Calculated properties

| compound | space group | system | measured | method | remark | result |
|---|---|---|---|---|---|---|
| AlBN2 | Cm | - | - | optB88-vdW | - | calculated energy gap 3.1 eV |
| rocksalt LaS(0 0 1) surface | - | 14.5 Å film | - | GGA-PBE | - | density of states N(E) averaged over approximately E$_{F}$ ± 0.2 eV 0.452 states/eV per atom |
| InAlPAs(11$\bar{2}$0) surface | No. 160 | 6.1 Å film | - | GGA-PBEsol | - | average nearest-neighbor distance 2.433 Å; separation of the film's two opposite outermost atomic planes 4.826 Å; minimum interatomic distance 2.348 Å |
| BC8 Sn | - | - | Sn (I41/amd): volume 27.06 Å³/atom (298 K, diffraction) | GGA-PBEsol | - | V/N 31 A^3/atom |
| ordered Sn$_{0.25}$Si$_{0.75}$C | No. 215 | boron-for-carbon substitution, 1 in 16 | - | TPSS | - | net magnetic moment of the simulation cell (spin only) 1.021 Bohr magnetons; highest spin magnetic moment among all atomic sites 0.202 Bohr magnetons |
| δ-WC | - | molybdenum-for-tungsten substitution, 12.5% Mo | - | AM05 | - | density of states N(E) averaged over approximately E$_{F}$ ± 0.4 eV 0.160 states/eV per atom |
| TiO2-II | Pbcn | neutral H interstitial, 24-atom cell, O-rich | - | vdW-DF-cx | doubtful: it includes the strain energy of another functional's geometry | energy of formation 0.5 eV |
| ordered WS$_{1.5}$Se$_{0.5}$ | No. 8 | 2D slab, 2 layers | - | GGA-PBEsol | - | hole conductivity effective mass (directional harmonic mean) 0.903 m_e |
| ordered SnS$_{1.25}$Se$_{0.75}$ | No. 1 | chlorine-for-sulfur substitution (site 5 of 5), 1 in 10 | - | r2SCAN+D3(BJ) | doubtful: it includes the strain energy of another functional's geometry | substitutional energy -0.3 eV |
| B2 YRh | Pm-3m | (110) surface, 9.6 Å film | - | GGA-PBEsol | - | average nearest-neighbor distance 2.834 Å; separation of the film's two opposite outermost atomic planes 7.325 Å; minimum interatomic distance 2.763 Å |
| ordered PbS$_{0.75}$Se$_{0.25}$(10$\bar{1}$0) surface | No. 166 | 6.2 Å film | - | HSE | - | valence band maximum below the vacuum level 5.0 eV |
| SnGeSi$_{4}$N$_{8}$ | No. 6 | neutral silicon vacancy defect (site 1 of 4), 28-atom cell | - | GGA-PBEsol | doubtful | highest spin magnetic moment among all atomic sites 0.717 Bohr magnetons |